Computed values

compound  space group  system  theory  result  expt.
orthorhombic Co2Zn2GaSn  No. 38  -  MACE-MPA-0 (machine-learned potential)  shear modulus (VRH average) 52.01 GPa; isotropic Young's modulus in the Voigt–Reuss–Hill (VRH) scheme 134.5 GPa; Poisson's ratio νH in the Hill approximation 0.293; longitudinal acoustic velocity (polycrystalline average) 4.861 km s⁻¹; transverse wave speed cT in a polycrystalline solid 2.631 km s⁻¹; Debye temperature from elastic wave velocities 346.2 K  -
cubic chromium(III) chloride (CrCl3)  No. 221  on the lattice of MoCl3  r2SCAN  magnetization M 0.8 Bohr magnetons per atom  unstrained CrCl3 (rhombohedral low-temperature phase, R-3): saturation moment per atom = 0.75 μB (in a saturating field, 2 K, magnetization)